Q: What does TPSS give for ScTiN (space group P-6m2) (on the lattice of ScZrN)?
A: The calculated bandgap energy is 0.0 eV.

Q: What does HSE12+SOC give for Cd₄SSeTe₂ (space group I-42m, no. 121)?
A: The calculated bandgap energy is 1.4 eV.

Task: estimate the BEEF-vdW result for GaSc₂P (space group Cmcm, no. 63).
Answer: calculated bandgap energy 0.0 eV

Task: estimate the HSE06 result for ZrSrP₂O₈ (space group C2/m, no. 12).
Answer: calculated bandgap energy 6.0 eV

Q: What does HSE06 give for Cu₃InY₂O₆ (space group C2/m, no. 12)?
A: The calculated bandgap energy is 3.2 eV.

Task: estimate the r2SCAN+rVV10 result for Ti₃S₂Se₄ (space group P3m1, no. 156) (lattice parameters set to Zr₃S₂Se₄ values).
Answer: calculated bandgap energy 0.3 eV

Task: estimate the PBE0 result for HgCd₂MgTe₄ (space group Pm, no. 6).
Answer: calculated bandgap energy 1.9 eV

Q: What does r2SCAN0 give for BaSiN₂ (space group Cmce, no. 64)?
A: The calculated bandgap energy is 5.2 eV.
As measured, BaSiN2 (Cmce) has an optical gap of 4.1 eV (roughly, at an unstated temperature).

Q: What does HSE06 give for Na₄Cs₄PoTe₃ (space group I4mm, no. 107)?
A: The calculated bandgap energy is 2.6 eV.

Q: What does r2SCAN+rVV10 give for SnHgSe (space group Cmme, no. 67) ((001)-plane biaxial strain: +2%, cell clamped out of plane)?
A: The calculated bandgap energy is 0.0 eV.

Task: estimate the r2SCAN0 result for Ba2ScAuO4 (space group P4/mmm).
Answer: calculated bandgap energy 4.0 eV

Q: What does r2SCAN+rVV10 give for Ni₂YSiAs (space group Fmm2, no. 42)?
A: The calculated bandgap energy is 0.0 eV.

Q: What does r2SCAN+SOC give for Ga₂CuPt₄Y (space group P4/mmm, no. 123)?
A: The calculated bandgap energy is 0.0 eV.

Task: estimate the LDA result for NiAs-type CuSn (space group P6₃/mmc, no. 194) ([0001]–[11-20] shear strain: +3%).
Answer: calculated bandgap energy 0.0 eV

Q: What does HSE06 give for Al₂Ga₂As₃Sb (space group C2, no. 5) ((001) plane strained biaxially by -1%)?
A: The calculated bandgap energy is 1.5 eV.

Task: estimate the r2SCAN+rVV10 result for Ge5Si3C6 (space group Cm).
Answer: calculated bandgap energy 0.0 eV

Q: What does PBEsol give for ordered NaSe₀.₇₅S₀.₂₅ (space group P3m1, no. 156)?
A: The calculated bandgap energy is 0.6 eV.

Q: What does HSE12 give for Cu₃HgO₂ (space group P2, no. 3)?
A: The calculated bandgap energy is 0.5 eV.

Task: estimate the HSE06 result for InHg₂AgSe₄ (space group I-42m, no. 121) ((001) plane strained biaxially by -3%).
Answer: calculated bandgap energy 0.4 eV

Q: What does vdW-DF2 give for AlScCO (space group P6₃mc, no. 186)?
A: The calculated bandgap energy is 1.3 eV.

Task: estimate the HSE06 result for VMgNaO₄ (space group Cmcm, no. 63).
Answer: calculated bandgap energy 5.2 eV

Q: What does r2SCAN+SOC give for AuPtTi (space group P4/nmm, no. 129)?
A: The calculated bandgap energy is 0.0 eV.

Q: What does PBEsol+SOC give for IrLu₂MgO₆ (space group R-3, no. 148) (lattice parameters set to MgLu₂CoO₆ values)?
A: The calculated bandgap energy is 0.0 eV.

Q: What does HSE06+D3(BJ) give for GeBiSe3 (space group R-3) (on the lattice of SiBiSe3)?
A: The calculated bandgap energy is 0.7 eV.